First-principles data

hexagonal close-packed elemental ruthenium
functional: MACE-MPA-0 (machine-learned potential)
volume per atom: 13.9 A^3/atom
lab value: volume = 13.55 Å³/atom (diffraction)

body-centered tetragonal elemental tin (I4/mmm, tetragonal)
functional: revPBE
calculated E_gap: 0.00 eV
lab value: Sn (α): band gap = 0.0 eV (300 K, direct)

LaYP2O8 (I-4m2, tetragonal)
functional: r2SCAN
unit-cell parameter a: 7.067 Å
c-axis length: 6.173 Å

SnBiSbTe4 (R3m, rhombohedral)
functional: LDA
volume per atom: 32.0 A^3/atom

monoclinic gallium sesquioxide, (1 0 0) surface, thickness t = 18.2 Å
functional: PW91
electron affinity: 5.19 eV
lab value: electron affinity = 4 eV (single crystal, (100) face, photoemission spectroscopy)

Bi2InSbTe6 (Pm, monoclinic)
functional: PBE+D3(BJ)
volume per atom: 32.2 A^3/atom

Sc3InAlN5 (Cm, monoclinic)
functional: PBEsol
volume per atom: 10.9 A^3/atom

4H-germanium (P63/mmc, hexagonal), (10-10) surface, H-terminated 3.5 Å slab
functional: HSE06
electron affinity: 2.84 eV

Mn2V2O7 (C2/m), Zr substituting for V, 1 in 6
functional: PBEsol
calculated electronic gap between occupied and empty levels: 0.000 eV

Hf4C3N (R-3m), neutral C vacancy (site 1 of 2), 32-atom cell
functional: PBEsol
avg. 1NN radial relaxation around the defect (+ outward, − inward): 0.062 Å
maximum change in position of a host atom: 0.073 Å

ordered In0.8Ga0.2Sb (R3m, rhombohedral), (11-20) surface, thickness t = 4.6 Å
functional: PBE
average nearest-neighbor distance ⟨d_NN⟩: 2.774 Å
slab thickness d between the centres of the outermost atoms: 3.046 Å
closest atom–atom distance: 2.646 Å

ordered AlP0.75Sb0.25 (Cm, monoclinic), neutral Al self-interstitial, 32 atoms per supercell
functional: BLYP
calculated largest energy gap near the Fermi level: 0.697 eV
calculated electronic gap between occupied and empty levels: 0.000 eV

TiNbO4 (I-4m2, tetragonal), (1 0 0) surface, thickness t = 5.9 Å
functional: PBEsol
average nearest-neighbor distance ⟨d_NN⟩: 1.897 Å
slab thickness d between the centres of the outermost atoms: 4.525 Å
closest atom–atom distance: 1.790 Å

InZnSiN3 (Cc)
functional: PET-OMat-S (machine-learned potential)
Debye temperature (elastic): 556.5 K

TaNb2C3 (I4/mmm, tetragonal), (0 0 1) surface, thickness t = 20.2 Å
functional: PBEsol+SOC
DOS within ~0.2 eV of E_F: 0.329 states/eV per atom

ordered Ga0.6Al0.4P (Cm, monoclinic), neutral missing Ga atom (site 1 of 3), 30-site supercell, all Δμ = 0 relative to the elemental phases
functional: PBEsol+D3(BJ)
remark: doubtful: it includes the strain energy of another functional's geometry
formation energy: 4.67 eV

α-germanium(II) selenide, 2D form, N = 3 layers
functional: rev-vdW-DF2
remark: doubtful
cleaving energy: 0.46 J/m²

clinocervantite (antimony dioxide), (0 0 1) surface, thickness t = 11.7 Å
functional: LDA
surface energy γ: 1.79 J/m²

HfWSn2Si4O16 (P-4m2, tetragonal), neutral W antisite on the Si site (site 2 of 3), 24 atoms per supercell
functional: PBEsol
avg. 1NN radial relaxation around the defect (+ outward, − inward): 0.219 Å
maximum change in position of a host atom: 0.758 Å

A15 Nb3Pb (Pm-3n)
functional: PBEsol
remark: doubtful
DOS within ~0.4 eV of E_F: 1.063 states/eV per atom

Mg6SeTe5 (Cm, monoclinic)
functional: PBEsol
volume per atom: 32.1 A^3/atom

ordered GaP0.5As0.5 (R3m, rhombohedral), (11-20) surface, thickness t = 9.7 Å
functional: LDA
electron affinity: 4.56 eV

TaW (Pm-3m), (110) surface, 11.5 Å film
functional: EAM (force field)
surface energy γ: 2.21 J/m²

MgCuAl2 (Cmcm, orthorhombic), (0 0 1) surface, thickness t = 10.6 Å
functional: PBEsol
work function: 4.20 eV

tantalum(IV) carbide (F-43m, cubic), (1 1 0) surface, thickness t = 6.7 Å
functional: r2SCAN
remark: doubtful: it includes the strain energy of another functional's geometry
surface energy γ: 2.36 J/m²
lab value: TaC (phase not stated): mean surface energy = 1.29 J/m² (1373 K)

BaC2N2S2 (C2/c)
functional: PBEsol
enthalpy of formation: -0.49 eV atom⁻¹

LiAgCl2 (P4/mmm, tetragonal), (1 1 0) surface, thickness t = 5.3 Å
functional: PBEsol
surface energy γ: 0.14 J/m²

BeZnO2 (I-42d, tetragonal), Ag at the Zn position, substituted fraction x = 1/10
functional: PBE
substitution energy E_sub: 3.80 eV

Mn2Sb (P4/nmm), (100) surface, 7.7 Å film
functional: PBEsol
remark: not the ground state
DOS within ~0.2 eV of E_F: 0.878 states/eV per atom
spin polarization around the Fermi energy: -11.29 %
maximum local spin moment: 3.345 Bohr magnetons

Si3C, slab model of the (11-20) surface, approximately 8 Å thick, with Ge on the outermost Si sites
functional: PBE
DOS within ~0.2 eV of E_F: 0.264 states/eV per atom

ordered In0.5Al0.5P (R3m, rhombohedral), neutral missing Al atom (site 2 of 4), 48 atoms per supercell
functional: HSEsol
remark: doubtful: the moment doesn't fit the electron count, so bands are partly filled on this k-mesh
calculated largest energy gap near the Fermi level: 1.042 eV
calculated electronic gap between occupied and empty levels: 0.000 eV
net μ_spin per cell: 2.532 Bohr magnetons
maximum local spin moment: 0.340 Bohr magnetons
lab value: In0.5Al0.5P (alloy, F-43m): smallest direct gap = 2.69 eV (film, 5 K)

BeZn3O4 (I-42m, tetragonal), neutral missing Zn atom (site 1 of 2), 32 atoms per supercell
functional: PBE
net μ_spin per cell: 2 Bohr magnetons
maximum local spin moment: 0.449 Bohr magnetons